First-principles data

Q: What does r2SCAN give for Bi2MnAlO6 [R3, No. 146] (remark: doubtful)?
A: The mean density of states in a window of roughly ±0.4 eV centred on E_F is 0.220 states/eV per atom and the near-E_F spin polarization is 100 %.

Q: What does PBEsol give for the (11-20) facet of alpha-titanium [P6_3/mmc, No. 194] (7.3 Å thick film)?
A: The WF is 2.62 eV.
Measurements on Ti (P63/mmc) find a work function of 4.33 eV.

Task: estimate the MACE-MPA-0 (machine-learned potential) result for a neutral Mn monovacancy in AlB2-type manganese diboride (supercell size: 24 atoms, chemical potential limit: B-rich).
Answer: energy of formation 0.67 eV

Task: estimate the LDA result for hexagonal tripotassium antimonide.
Answer: computed band gap E_g 0.38 eV
As measured, K3Sb (P63/mmc) has a band gap of 1.1 eV (hexagonal, Na3As type, n-type).